β-Na2S2 (P63/mmc): calculated and measured properties

Formation energy: calculated: r2SCAN meta-GGA -1.007 eV/atom; PBE0 -0.935 eV/atom; r²SCANh -1.022 eV/atom; HSE06 hybrid DFT -0.924 eV/atom; GGA-PBEsol -0.842 eV/atom; vdW-DF2 -1.027 eV/atom; GGA-PBE -0.84 eV/atom; HSEsol -0.932 eV/atom; optB86b-vdW -0.915 eV/atom; MS2 -0.956 eV/atom; DFT-LDA -0.934 eV/atom; revTPSS -0.906 eV/atom; MACE-MPA-0 (a learned potential that was trained on PBE), at its own relaxed structure and not DFT's -0.83 eV/atom; BLYP -0.936 eV/atom | expt.: -398 kJ/mol, or -1.03 eV/atom (formation enthalpy, powder, 298.15 K, experimental value quoted from the National Bureau of Standards tables)
Density: calculated: r2SCAN meta-GGA 2.08 g/cm³; r²SCAN+rVV10 2.12 g/cm³; HSE06 hybrid DFT 2.05 g/cm³; GGA-PBE 2.022 g/cm³; GGA-PBEsol 2.118 g/cm³ | expt.: 2.05 g/cm³ (β, Li2O2 type)